Calculated properties

ordered Ge0.25Si0.75 (P-6m2), on the lattice of SnSi3
functional: r2SCAN
lowest optical-branch frequency at the BZ center (negative for an imaginary mode): 76.94 1/cm

Al3AuRu2 (Cmmm)
functional: PBEsol
remark: without LO-TO splitting
top zone-centre optical mode: 344 1/cm

Bi2InP2Tl3 (C2)
functional: r2SCAN
volume: 33.2 Å^3/atom

LaNi2Si (Pmmn)
functional: r2SCAN+rVV10
volume: 17.2 Å^3/atom
experiment: LaNi2Si (R-3m): volume = 17.63 Å³/atom (293 K, diffraction)